Calculated properties

With DFT (LDA), we obtain for InTi in P2₁/m, #11 (remark: doubtful) an average electron speed at the Fermi level of 2.223 10⁵ m/s. Calculations on AuMg₃N in Pm3̄m, #221 with PET-OMAD-S (machine-learned potential) yield a lowest zone-center optical phonon frequency (negative if imaginary) of 115.5 cm-1. With r2SCAN+rVV10, we obtain for SnO₂ in P2₁/c, #14 a mean atomic volume of 12 Å3/atom. When SnO2 (P42/mnm) is measured, the volume is 11.92 Å³/atom (diffraction). With SevenNet-0 (machine-learned potential), we obtain for Ga₄Ir₂Sc in R3̄m, #166 a C44 of 19.69 GPa, a Poisson's ratio (Hill) of 0.423, a longitudinal sound speed in the polycrystalline material of 4.090 km/s, a polycrystalline transverse sound velocity of 1.497 km/s and a Debye temperature from elastic wave velocities of 199.0 K. Calculations on hexagonal CrSi₂ (-3.6% uniaxial strain along [0001], other dimensions held) with PET-OMAD-S+D3(BJ) (machine-learned potential) yield an E(ε) − E(0) of 21.08 meV per atom and a uniaxial stress σ (positive in tension) of -17.56 GPa. Calculations on Cs2SrSnCl6 in Fm-3m with DFT-PBEsol yield a mean atomic volume of 35 Å3/atom. Calculations on CdZnSi2SbP3 in P1 (at 8 GPa) with MACE-MPA-0 (machine-learned potential) (remark: without LO-TO splitting) yield a highest-frequency Γ mode without LO–TO splitting of 488 cm-1. With WC, we obtain for MoIr2Ga in P4/mmm (remark: doubtful: it includes the strain energy of another functional's geometry) a heat of formation of -0.4 eV per atom. With DFT-HSE06, we obtain for NaKRbF₃ in Imm2, #44 a mean atomic volume of 20 Å3/atom. Calculations on dolomite-type MgSrC₂O₆ with r2SCAN+D3(BJ) yield a lowest zone-center optical phonon frequency (negative if imaginary) of 84.92 cm-1, an average ε∞ of 2.624, a polarization-averaged long-wavelength refractive index of 1.620 and an optical anisotropy Δn (ne − no) of -0.167. With DFT (LDA), we obtain for 2H-MoTe₂ (-1% uniaxial strain along [0001]) a mean atomic volume of 24 Å3/atom. As measured, unstrained MoTe2 (P63/mmc) has a volume of 24.96 Å³/atom (diffraction). Calculations on In₂Ba in P6₃/mmc, #194 with DFT-PBEsol (remark: doubtful) yield a density of states N(E) averaged over approximately EF ± 0.4 eV of 0.168 states/eV per atom. With HSEsol, we obtain for MgBa in Pmma, #51 a computed energy band gap of 0.0 eV. Calculations on Pb7S2Se3Te2 in R3m with DFT-PBEsol yield a mean atomic volume of 37 Å3/atom. With DFT-PBEsol, we obtain for CdAsO₂Cl in P2₁/m, #11 (on the lattice of CdSbO2Cl) a lowest zone-center optical phonon frequency (negative if imaginary) of -222.1 cm-1, an average ε∞ of 4.484 and a polarization-averaged long-wavelength refractive index of 2.117. With MACE-MPA-0 (machine-learned potential), we obtain for Ni₄Nb in I4/m, #87 a lowest zone-center optical phonon frequency (negative if imaginary) of 157.5 cm-1. Calculations on ZnCa₂O₃ in Pnma, #62 with DFT-r2SCAN yield a lowest zone-center optical phonon frequency (negative if imaginary) of 78.44 cm-1. With HISS, we obtain for RhZr₂Mg in P4mm, #99 (at 6 GPa) a mean atomic volume of 19 Å3/atom. With DFT-HSE06, we obtain for CdZn2HgSeTe3 in Cm (-1% biaxial strain in the (001) plane) a lowest zone-center optical phonon frequency (negative if imaginary) of 26.78 cm-1. With MEAM (force field), we obtain for AlCo₇ in Fm3̄m, #225 (+0.75% uniaxial strain along [001]) a mean atomic volume of 12 Å3/atom. Calculations on In₃NaP₂Se₂ in P4̄m2, #115 with HSEsol yield a computed smallest direct gap of 1.476 eV. Calculations on SrMgIrGa in R3m with HSE12 (remark: doubtful) yield an average electron speed at the Fermi level of 5.351 10⁵ m/s. With optB88-vdW, we obtain for ZnAg₂ in I4/mmm, #139 (-1.2% biaxial strain in the (100) plane) (remark: doubtful) an E(ε) − E(0) of 1.280 meV per atom. With DFT-r2SCAN, we obtain for Ag₃LiI₄ in I4̄2m, #121 (+3% biaxial strain in the (001) plane) a static dielectric constant κ of 6. With r2SCAN+rVV10, we obtain for Mn₂Ge₂STe₃ in R3m, #160 (remark: not the ground state) a net magnetization of 1.2 μB per atom. Calculations on TiO2(B) in C2/m with DFT-PBEsol yield a computed smallest direct gap of 2.955 eV. In experiments on TiO2 (anatase, I41/amd), the smallest direct gap is 3.98 eV (experiment quoted from earlier work). Calculations on AlTe in R3̄m, #166 with r2SCAN+rVV10 yield a mean atomic volume of 31 Å3/atom. Calculations on Nb6WAl in Pm-3 with DFT-HSE06 yield a density of states N(E) averaged over approximately EF ± 0.2 eV of 0.660 states/eV per atom. With PBEsol+D3, we obtain for fluorite CdF₂ (-1.5% uniaxial strain along [111]) an E(ε) − E(0) of 0.757 meV per atom and a uniaxial stress σ (positive in tension) of -1.241 GPa. With DFT-HSE06, we obtain for AlInLi₂S₂Se₂ in P1, #1 a mean atomic volume of 23 Å3/atom. With DFT-r2SCAN, we obtain for HgRbF in P4/nmm, #129 (remark: doubtful) a hole effective mass mh* harmonically averaged over directions of 0.957 mₑ. With WC, we obtain for Zn₂KRbP₂ in P3̄m1, #164 a heat of formation of -0.4 eV per atom.